Formula, Space group, Case, Functional, Remark, Result, lab value
PbV2O6, Pbcn, -, r2SCAN meta-GGA, -, heat of formation -2.3 eV atom⁻¹, PbV2O6 (Pnma): formation enthalpy = -1842 kJ/mol (room-temperature solution calorimetry)
Ca2SnBr6, R-3m, -, HSE06 hybrid DFT, -, calculated band gap 3.0 eV, -
FeAl10Mo9O30, P1, -, r²SCAN+U, -, shear modulus 64 GPa; elastic modulus (E) 165 GPa, -
ScPd5Sn, P4/mmm, -, r2SCAN meta-GGA, -, net spin moment 0.0 μB per atom, -
SrLu2O4, Pnma, site: Sr, "an estimate of Ce³⁺'s light (PBEsol ΔSCF and a learned potential's force constants, scaled to measurement)", -, "estimated Eem (Ce³⁺, 5d→4f) 2.63 eV", -
Ag2ZnSiS4, I-4, -, r²SCAN+rVV10, -, heat of formation -0.6 eV atom⁻¹, -
KTi3Nb2N6, P-3m1, -, r2SCAN meta-GGA, -, atomic volume 11 A^3/atom, -
Cs2BaSiO4, Cmce, (112) face, r2SCAN meta-GGA, -, surface energy 0.4 J/m2, -
CuGaSi2As4, I-42m, -, r2SCAN meta-GGA, -, net spin moment 0.0 μB per atom, -
WMoO6, P21/c, -, r²SCAN+U+rVV10, -, shear modulus 55 GPa; elastic modulus (E) 131 GPa, -
Sc3Ni8Pt, R3m, -, r2SCAN meta-GGA, the magnetic order is undecided, largest local moment 0.32 μ_B; μ_0M_s 0.12 T; magnitude of the spin polarization at the Fermi level 38 %; energy of the lowest non-ferromagnetic order relative to the ferromagnetic state 4 meV per magnetic atom, -
NaNpO4, C2/m, -, r2SCAN meta-GGA, -, atomic volume 14 A^3/atom, -